1. NaBC2O6 in C2: DFT-HSE06 (remark: relaxed again to a b axis 12% longer than its try's) HSE06 bulk modulus 44 GPa, G_HSE06 11 GPa, modulus of elasticity (HSE06) 32 GPa
2. antiperovskite Rb3AuO in Pm-3m: DFT-HSE06 HSE06 bulk modulus 17 GPa, G_HSE06 10 GPa, modulus of elasticity (HSE06) 26 GPa
3. BeB2O4 in R-3: DFT-HSE06 HSE06 bulk modulus 271 GPa, G_HSE06 175 GPa, modulus of elasticity (HSE06) 431 GPa
4. SeO2 in Cccm: HSE06+D3 HSE06 bulk modulus 18 GPa, G_HSE06 8 GPa, modulus of elasticity (HSE06) 20 GPa
5. ZnBeSe2 in I-42d: DFT-HSE06 HSE06 bulk modulus 71 GPa, G_HSE06 41 GPa, modulus of elasticity (HSE06) 103 GPa
6. MgWN2 in R3m: DFT-HSE06 HSE06 bulk modulus 283 GPa, G_HSE06 207 GPa, modulus of elasticity (HSE06) 499 GPa
7. AsO6V2 in Pc: DFT-HSE06 HSE06 bulk modulus 253 GPa, G_HSE06 131 GPa, modulus of elasticity (HSE06) 334 GPa
8. O3SbTl in P-31c: HSE06+D3 HSE06 bulk modulus 44 GPa, G_HSE06 27 GPa, modulus of elasticity (HSE06) 66 GPa
9. calcite-type iron(III) borate: DFT-HSE06 HSE06 bulk modulus 198 GPa, G_HSE06 105 GPa, modulus of elasticity (HSE06) 267 GPa [observed: bulk modulus 200.1 GPa (rhombohedral calcite-type, low-pressure high-spin, single crystal, 298 K, single-crystal XRD), shear modulus 115.1 GPa (trigonal, 298 K, Hill average from measured single-crystal stiffnesses, Brillouin scattering)]
10. HgNb2O6 in Pbcn: DFT-HSE06 HSE06 bulk modulus 60 GPa, G_HSE06 31 GPa, modulus of elasticity (HSE06) 80 GPa
11. o'-P2O5 in Pnma: HSE06+D3 HSE06 bulk modulus 47 GPa, G_HSE06 42 GPa, modulus of elasticity (HSE06) 97 GPa [observed: P2O5 (amorphous): bulk modulus 25.3 GPa, shear modulus 12.1 GPa, Young's modulus 31.4 GPa]
12. B18K5RbSi6 in P3m1: DFT-HSE06 HSE06 bulk modulus 100 GPa, G_HSE06 89 GPa, modulus of elasticity (HSE06) 205 GPa